Computed values

At the GW (G0W0 from r²SCAN) level, LiAlSe₂ (space group I-42d, tetragonal) shows a theoretical minimum vertical band gap of 4.586 eV. In experiments on LiAlSe2 (Pna21), the band gap is 3.6 eV (powder, optical band gap). According to DFT (r2SCAN), Na₃TaSeS₃ (space group Cm, monoclinic) (remark: doubtful) has a harmonic mean of the directional hole effective masses of 2.168 m_0.